NaGaAl2As2Se2 [P-4m2] by DFT-HSE06 -> computed band gap 2.1 eV
In3As5F12 [Cc] by DFT-HSE06 -> computed least direct gap 2.55 eV, computed band gap with spin-orbit coupling 2.50 eV
triclinic FeLa₂S₄ [P-1, no. 2] by r²SCAN+rVV10 -> density 4.61 g/cm³, energy above competing phases 57 meV/atom, cohesive energy 5.58 eV/atom; vs experimental value: FeLa2S4 (monoclinic superstructure): density = 4.98 g/cm³ (X-ray density, X-ray diffraction)
monoclinic PdTe₄ [P2/m, no. 10] by r²SCAN+rVV10 -> formation energy -0.2 eV per atom
orthorhombic Ni₂CoGe₂ [Pmma, no. 51] by DFT-r2SCAN -> volume 12 Å³ per atom
monoclinic IrBiBaLiO₆ [Cm, no. 8] by DFT-HSE06 -> computed band gap 1.5 eV
tetragonal Ni₄SrB₄ [P4₂/n, no. 86] by DFT-r2SCAN -> magnetic moment 0.0 μB per atom
AlCr₂C MAX phase by DFT-r2SCAN -> volume 11 Å³ per atom
Pd3B2 [Pmn21] by DFT-r2SCAN -> density 9.30 g/cm³, energy above competing phases 42 meV/atom, cohesive energy 5.14 eV/atom, states at Fermi level 0.26 per eV per atom
pseudolyonsite (V₂Cu₃O₈) by r²SCAN+U -> bulk modulus 84 GPa; vs experimental value: V2Cu3O8 (P-1): bulk modulus = 52 GPa (high-pressure synchrotron X-ray diffraction)
monoclinic Ni₃V₅Hf₂ [P2₁/m, no. 11] by DFT-r2SCAN -> formation energy -0.2 eV per atom
triclinic VGa₃O₆ [P-1, no. 2] by r²SCAN+U -> density 5.53 g/cm³, energy above competing phases 3 meV/atom
BiAs [C2/m] by r²SCAN+rVV10 -> formation energy 0.0 eV per atom
PF3 [P212121] by r²SCAN+rVV10 -> computed band gap 5.9 eV
tetragonal MoVHf₂Sb₂ [P-4m2, no. 115] by DFT-r2SCAN -> volume 19 Å³ per atom
orthorhombic Sn₃Mn₅Zr₂ [Pmm2, no. 25] by DFT-r2SCAN -> density 6.63 g/cm³, energy above competing phases 277 meV/atom, cohesive energy 3.73 eV/atom, states at Fermi level 0.62 per eV per atom
monoclinic Pt₂Se [P2₁/m, no. 11] by r²SCAN+rVV10 (remark: the magnetic order is undecided) -> largest atomic moment 0.24 μB, magnetisation 0.03 T, size of the spin polarisation at Fermi level 6 %, lead of parallel spins over the best other order 0.0 meV per magnetic atom
monoclinic PdGeAs₂ [Cc, no. 9] by r²SCAN+rVV10 -> density 7.14 g/cm³, energy above competing phases 35 meV/atom, cohesive energy 3.89 eV/atom, states at Fermi level 0.19 per eV per atom
monoclinic Sn₅Zn₃Ir₂ [C2/c, no. 15] by DFT-r2SCAN -> formation energy -0.2 eV per atom
monoclinic MoFeSi₂N₄F₂ [Cm, no. 8] by DFT-HSE06 -> computed least direct gap 0.70 eV
WMn [Pm-3m] by DFT-r2SCAN -> computed band gap 0.0 eV
trigonal AuSbS₃ [P31m, no. 157] by r²SCAN+rVV10 -> magnetic moment 0.0 μB per atom
triclinic Zr₂Sc₇S₁₁ [P-1, no. 2] by r²SCAN+rVV10 -> mean voltage with Li down to 0.05 V 0.29 V, capacity for Li down to 0.05 V 694 mAh/g, change of volume with Li down to 0.05 V 89 %
tetragonal Cu₄RbCsF₁₂ [I-4m2, no. 119] by r²SCAN+rVV10 -> bulk modulus 68 GPa